Computed values

Bi1 S3 Sb1, nanosheet, both in-plane lattice constants changed by +6%; SCAN; hole effective mass mh* harmonically averaged over directions 1.202 m0; E(ε) − E(0) 55.03 meV/atom; average in-plane stress (tensile positive) 4.970 N/m
TaRu3 in Pm-3m; vdW-DF-C09; density of states within about 0.2 eV of the Fermi energy 1.094 states/eV per atom; avg. Fermi velocity vF 4.936 10⁵ m/s
Nb2 Re1 S8 W1 in P3m1; DFT (LDA); density of states within about 0.4 eV of the Fermi energy 0.525 states/eV per atom; maximum local spin moment 0.032 Bohr magnetons
InAs in P63mc, on the lattice of InP; DFT (LDA); B0 95 GPa; vs measured: unstrained InAs (4-coordinated, F-43m): bulk modulus 59.2 GPa
Ag3 Cu2 Ni1 Sn2 in Pm, ε_biax = +3% in the (001) plane; DFT-PBEsol; distance from Ni to its farthest first-shell neighbor 3.228 Å; (001) out-of-plane strain -2.905 %
Fe in Fm-3m; DFT-PBE (remark: doubtful); stiffness matrix element C44 246.4 GPa; VRH Poisson's ratio 0.244; longitudinal wave velocity of the polycrystalline aggregate 7.586 km/s; polycrystalline shear wave velocity 4.415 km/s; ΘD (elastic) 669.8 K; vs measured: Fe (Im-3m): Poisson's ratio 0.28 (welded), longitudinal speed of sound 5.9 km/s (isotropic material), transverse speed of sound 3.23 km/s (polycrystal, 293 K); Fe (α, Im-3m): Debye temperature 470 K
Al2 As4 In3 Sb1 in Cm; PET-OMAD-S (machine-learned potential) (remark: without LO-TO splitting); maximum zone-center phonon frequency (no LO-TO splitting) 338 cm^-1
Co3 Mn1 in P4/mmm; DFT-PBE; net magnetic moment μ 0.0 μ_B/atom; vs measured: Co0.75Mn0.25 (alloy, Fm-3m): saturation moment per atom 0.5 μB (magnetisation)
bcc Co; MEAM (force field) (remark: doubtful: the cell is unstable against strain in DFT); VRH shear modulus G 79.22 GPa; Young's modulus (Voigt–Reuss–Hill average) 209.6 GPa; stiffness matrix element C11 240.7 GPa; stiffness matrix element C12 174.9 GPa; stiffness matrix element C44 140.7 GPa; VRH Poisson's ratio 0.323; vs measured: Co (P63/mmc): shear modulus 76.532 GPa, Young's modulus 207 GPa (298 K); Co (phase not stated): Poisson's ratio 0.31 (polycrystal, derived from measured elastic moduli)
In1 P1 S3 in C2/m, in the AgPS3 lattice; DFT-HSE06; calculated minimum direct band gap 2.064 eV
Mo1 N2 W1 in P3m1, ε_biax = +2% in the (10-10) plane; rVV10; atomic volume 12 Å³ per atom
double perovskite Sr2CuTeO6, ε_biax = +0.8% in the (001) plane; DFT-r2SCAN; atomic volume 13 Å³ per atom; vs measured: unstrained Sr2CuTeO6 (I4/m): volume 12.49 Å³/atom (diffraction)
HfTe2 in P-3m1, +2% biaxial strain in the (0001) plane; DFT (LDA); density of states within about 0.2 eV of the Fermi energy 0.281 states/eV per atom; avg. Fermi velocity vF 4.557 10⁵ m/s
Pb4SSeTe2 in Pmm2, +1.6% biaxial strain in the (010) plane; DFT-PBEsol; atomic volume 31 Å³ per atom
Ga1 In1 Lu2 Se6 in P-6m2, under an applied pressure of 3 GPa; PET-OMAD-S+D3(BJ) (machine-learned potential); atomic volume 24 Å³ per atom
Li2 Ta1 Ti1 in Pmm2; DFT-PBEsol; density of states within about 0.2 eV of the Fermi energy 0.683 states/eV per atom; avg. Fermi velocity vF 4.108 10⁵ m/s
Ga1 P1, ε_biax = +2.4% in the (001) plane; GLLB-SC; electron effective mass m* 0.32 m0; vs measured: Ga1 P1 (F-43m): electron mass 0.25 m_e (n-type, cyclotron mass, B along [100], pulsed-field cyclotron resonance)
In1 Na5 S2 Se2 in P21, uniaxial strain ε = +1% along [001]; PBE0@PBE; calculated minimum direct band gap 3.356 eV
La1 Lu1 Ru6 Si4 in P6/mmm; PET-OMAD-S (machine-learned potential); lowest zone-centre optic mode frequency (negative when imaginary) -102.1 cm^-1
As2 Co1 Mn1 V2 in R3m, ε_biax = -4.5% in the (11-20) plane; DFT-PBE; (11-20) out-of-plane strain 3.830 %
tungstenite (WS2) in P63/mmc; GFN1-xTB (tight binding) (remark: doubtful: it relaxed to a cell whose proportions differ from the given one's by over 8%); stiffness matrix element C33 81.93 GPa; stiffness matrix element C44 12.38 GPa; VRH Poisson's ratio 0.257
NiCu in Pm-3m; DFT (LDA); density of states at the Fermi level 1.371 states/eV per atom; avg. Fermi velocity vF 1.966 10⁵ m/s; electron spin polarization in an energy window around EF -64.47 %; maximum local spin moment 0.177 Bohr magnetons; energy relative to the CuPt-type phase 79.60 meV/atom
Pd1 Pt1 Si2 in Pmn21; DFT-PBEsol; atomic volume 15 Å³ per atom
S2 Se4 Sn3 in P3m1; PET-OMAD-S+D3(BJ) (machine-learned potential) (remark: doubtful: it relaxed to a cell whose proportions differ from the given one's by over 8%); atomic volume 23 Å³ per atom
Ga2 Se1 Te1 in P63mc; PET-OMAD-S+D3(BJ) (machine-learned potential) (remark: without LO-TO splitting); maximum zone-center phonon frequency (no LO-TO splitting) 296 cm^-1
Hf1 S2 Se2 Zr1 in Cm, uniaxial strain ε = +1.5% along [001]; GW (G₀W₀@PBE); calculated minimum direct band gap 1.209 eV
CoAg in R-3m, +1.5% uniaxial strain along [0001]; MACE-MPA-0 (machine-learned potential); E(ε) − E(0) 1.624 meV/atom; σ (uniaxial, tension positive) 2.369 GPa
Al1 In1 O3 in R32; DFT (LDA); electron effective mass m* 0.25 m0
Ge3 Ir2 Ni2 Si1 in Pm; RPBE (remark: doubtful: it includes the strain energy of another functional's geometry); formation enthalpy -0.3 eV atom⁻¹
Al1 Ga2 In1 O6 in Cm, under an applied pressure of 3 GPa; DFT-PBE; distance from O to its farthest first-shell neighbor 2.166 Å; volumetric strain -2.309 %
NiCu3 in R-3m; DFT-PBEsol; crystallographic density Dx 9.371 g cm⁻³; mean NN distance 2.485 Å; cell length a 2.495 Å; cell length c 24.58 Å; average first-shell bond length around the Cu site 2.501 Å
Ga1 La1 O4 Sr1 in I4mm, ε_biax = -1.5% in the (110) plane; HSE06@PBE; calculated minimum direct band gap 5.390 eV